DFT results

Formula & Symmetry & System & Method & Result & experiment \\
\hline
Fe3Si2O8 & P21/c & - & r2SCAN meta-GGA & magnetization M 0.00 Bohr magnetons per atom & - \\
InGa$_2$AlSb$_4$ & Pm, monoclinic & - & GGA-PBE & volume per atom 31.5 Å³/atom & - \\
NaLaTi$_2$O$_6$ (sodium lanthanum titanate) & I-42m, tetragonal & (001)-plane biaxial strain: -2.4% & GGA-PBEsol & volume per atom 11.0 Å³/atom & - \\
Sn$_3$SiO$_8$ & Cmmm, orthorhombic & (100)-plane biaxial strain: +3% & PBE0@PBE & computed direct gap E$_g$,dir 3.018 eV & - \\
body-centered tetragonal zinc(II) oxide & - & - & GGA-PBE & K$_0$ 119 GPa & ZnO (P63mc): bulk modulus 143 GPa \\
Rb$_2$TlScBr$_6$ & Fm-3m, cubic & P = 8 GPa & CHGNet 0.3.0 (machine-learned potential) & volume per atom 30.0 Å³/atom & - \\
Mg$_2$SSe & P-4m2, tetragonal & (001)-plane biaxial strain: +3.6% & DFT-LDA & E(ε) − E(0) 7.128 meV per atom; avg. in-plane stress (+ = tension) 1.298 GPa & - \\
Sc$_2$Ta$_2$Al$_3$ & P6/mmm, hexagonal & - & r2SCAN meta-GGA & density of states N(E) averaged over approximately E$_F$ ± 0.2 eV 0.537 states/eV per atom & - \\
Ti$_3$Te$_4$ & C2/m, monoclinic & (001)-plane biaxial strain: -1% & PET-OMat-S (machine-learned potential) & volume per atom 24.1 Å³/atom & - \\
CeOTe & F-43m, cubic & - & GGA-PBE & volume per atom 25.5 Å³/atom & - \\
4H-elemental silver & - & starting from the P63/mmc structure & PBE+D2 & volume per atom 17.6 Å³/atom & volume 18.04 Å³/atom (diffraction) \\
PbSnSTe & P4/mmm & - & GGA-PBE & K$_0$ 44 GPa & - \\
AgLiNb2O6 & R3 & - & MACE-MPA-0+D3(BJ) (machine-learned potential) & volume per atom 11.8 Å³/atom & - \\
ZnTe (zinc telluride) & F-43m, cubic & - & PET-OMAD-S (machine-learned potential) & K$_0$ 49 GPa & bulk modulus 51 GPa \\
FeCoPtNi & Pmmm, orthorhombic & (001)-plane biaxial strain: +1.6% & EAM (force field) & E(ε) − E(0) 1.952 meV per atom; avg. in-plane stress (+ = tension) 1.526 GPa & - \\
ZrSb$_2$ (zirconium diantimonide) & Fddd, orthorhombic & - & GGA-PBE & density of states N(E) averaged over approximately E$_F$ ± 0.2 eV 0.670 states/eV per atom & - \\